1. ordered Sn0.5Ge0.5O2 (Cmmm, No. 65), -3% uniaxial deformation along [001]: rigid-ion Morse (force field) energy relative to the unstrained cell 11.87 meV/atom, uniaxial stress, positive in tension -12.13 GPa
2. barium aluminum hafnium oxide BaAl2HfO6 (Imm2, No. 44): PBEsol formation energy -3.05 eV/atom
3. Si7C6Ge (R3m), at 6 GPa: LDA density of states within about 0.4 eV of the Fermi level 0.122 states/eV per atom
4. copper magnesium cadmium antimonide Cu3Mg2CdSb4 (P-42m, No. 111), pressurized to 2 GPa: PBEsol lattice constant a 5.930 Å, lattice constant c 6.620 Å, density 5.982 g/cm³, mean distance to the nearest neighbour 2.646 Å, shortest distance from Sb to its first shell of neighbours 2.550 Å, longest distance from Sb to its first shell of neighbours 2.870 Å
5. GeSi2Ti2Zr (Cmmm, No. 65): PBE density of states within about 0.2 eV of the Fermi level 0.570 states/eV per atom
6. yttrium indium oxide YIn3O6 (R3, No. 146): PET-OMat-S (machine-learned potential) volume 13.7 Å³/atom
7. manganese tin nitride MnSnN2 (C2/m, No. 12), biaxially strained by +2.4% in the (010) plane, cell otherwise fixed: PBE (remark: doubtful) density of states within about 0.4 eV of the Fermi level 0.082 states/eV per atom
8. GaSSeTl (R3m, No. 160): rSCAN theoretical smallest direct gap 0.320 eV
9. ordered Ge0.25Si0.75O2 (P3, No. 143), biaxially strained by -1.5% in the (0001) plane, cell otherwise fixed: PBE theoretical band gap 4.62 eV
10. ordered Ba0.5Sr0.5HfO3 (Fm-3m, No. 225): PBE electron effective mass 0.48 m_e
11. rhombohedral cesium germanium iodide, under biaxial strain of -0.5% in the (11-20) plane: HSE06@PBE theoretical smallest direct gap 1.014 eV [measured: unstrained CsGeI3 (R3m): band gap = 1.63 eV]
12. ordered Ga0.5In0.5CuO2 (C2/m, No. 12): MACE-MPA-0 (machine-learned potential) shear modulus (Hill average) 44.05 GPa, Young's modulus (Hill average) 118.4 GPa, Poisson's ratio (Hill average) 0.344, longitudinal speed of sound in a polycrystal 5.533 km/s, transverse speed of sound in a polycrystal 2.701 km/s, elastic Debye temperature 385.1 K